Task: estimate the r²SCAN result for monoclinic Sc4SbTe4 [No. 12].
Answer: atomic volume 28 Å^3/atom

Task: estimate the GGA-PBEsol result for tetragonal Fr2AgCl5 [No. 123].
Answer: atomic volume 34 Å^3/atom

Task: estimate the GGA-PBEsol result for hexagonal Ti2Al [No. 189].
Answer: atomic volume 16 Å^3/atom

Task: estimate the r²SCAN+D3(BJ)-ATM result for wurtzite gallium phosphide ((10-10) biaxial strain, ε = +1.5%).
Answer: atomic volume 20 Å^3/atom
As measured, unstrained GaP (F-43m) has a volume of 20.24 Å³/atom (diffraction).

Q: What does PET-OMAD-S (machine-learned potential) give for Hf2TiC3 [I4/mmm]?
A: The atomic volume is 12 Å^3/atom.

Task: estimate the LDA result for cubic GaB3N4 [No. 215].
Answer: atomic volume 7 Å^3/atom

Task: estimate the GGA-PBEsol result for tetragonal rhodium vanadate [No. 109].
Answer: atomic volume 10 Å^3/atom

Task: estimate the GGA-PBEsol result for orthorhombic Sr2ZnAsBi [No. 36].
Answer: atomic volume 30 Å^3/atom

Q: What does GGA-PBEsol give for rhombohedral ordered InAs0.8Sb0.2 [No. 160]?
A: The atomic volume is 29 Å^3/atom.

Task: estimate the r²SCAN result for orthorhombic MgHN [No. 40].
Answer: atomic volume 9 Å^3/atom
As measured, MgHN (P6/m) has a volume of 11.87 Å³/atom (300 K, diffraction).

Task: estimate the PET-OMat-S+D3(BJ) (machine-learned potential) result for tetragonal Li2CdSiSe4 [No. 82].
Answer: atomic volume 24 Å^3/atom

Q: What does MEAM (force field) give for tetragonal CrMn2Ni [No. 123]?
A: The atomic volume is 12 Å^3/atom.

Task: estimate the GGA-PBEsol result for tetragonal K2CdSiO4 [No. 82].
Answer: atomic volume 16 Å^3/atom

Task: estimate the HISS result for tetragonal Au2CdSiS4 [No. 121].
Answer: atomic volume 22 Å^3/atom

Task: estimate the LDA result for trigonal cadmium chloride [No. 164].
Answer: atomic volume 23 Å^3/atom
Experiment gives CdCl2 (R-3m) a volume of 24.94 Å³/atom (diffraction).

Task: estimate the GGA-PBEsol result for tetragonal BaAg2Sn2 [No. 139].
Answer: atomic volume 26 Å^3/atom
Experimentally, BaAg2Sn2 (I4/mmm) has a volume of 26.26 Å³/atom (diffraction).

Q: What does HSE give for tetragonal LaFeC [No. 129]?
A: The atomic volume is 17 Å^3/atom.

Task: estimate the r²SCAN result for tetragonal CaLuZn [No. 107].
Answer: atomic volume 27 Å^3/atom

Q: What does vdW-DF-cx+U give for cubic GdPdSb [No. 216]?
A: The atomic volume is 24 Å^3/atom.

Task: estimate the LDA result for tetragonal AgHg2InS4 [No. 121] (uniaxially strained by +3% along [001]).
Answer: atomic volume 24 Å^3/atom

Task: estimate the r²SCAN result for tetragonal ordered Sr0.75Ca0.25Br2 [No. 139] (uniaxially strained by -1.5% along [001]).
Answer: atomic volume 33 Å^3/atom

Q: What does GGA-PBEsol give for monoclinic ordered HfTa1.5Nb0.5C2 [No. 5]?
A: The atomic volume is 13 Å^3/atom.

Task: estimate the MS0 result for hexagonal SrNi2Cu3 [No. 191].
Answer: atomic volume 15 Å^3/atom

Task: estimate the SCAN+rVV10 result for tetragonal MoCr7 [No. 139].
Answer: atomic volume 12 Å^3/atom

Q: What does PET-OMAD-S (machine-learned potential) give for tetragonal cesium calcium chloride [No. 127]?
A: The atomic volume is 31 Å^3/atom.

Q: What does GGA-PBEsol give for tetragonal KPd2P2 [No. 139]?
A: The atomic volume is 21 Å^3/atom.

Task: estimate the HSEsol result for monoclinic Ti2Au3 [No. 12].
Answer: atomic volume 16 Å^3/atom

Q: What does r²SCAN give for rhombohedral Mg2Cd5STe6 [No. 160] ((0001) biaxial strain, ε = +1.2%)?
A: The atomic volume is 34 Å^3/atom.

Task: estimate the PET-OMAD-S (machine-learned potential) result for orthorhombic B2NP [No. 26].
Answer: atomic volume 9 Å^3/atom

Q: What does r²SCAN+SOC give for trigonal AgRb2GaF6 [No. 164]?
A: The atomic volume is 19 Å^3/atom.

Q: What does PET-MAD-S 1.6 (machine-learned potential) give for tetragonal CuNb2Sb3 [No. 115]?
A: The atomic volume is 20 Å^3/atom.

Task: estimate the r²SCAN result for cubic copper [No. 225] (uniaxially strained by -1% along [110]).
Answer: atomic volume 11 Å^3/atom
Measurements on unstrained Cu (Fm-3m) find a volume of 11.83 Å³/atom (diffraction).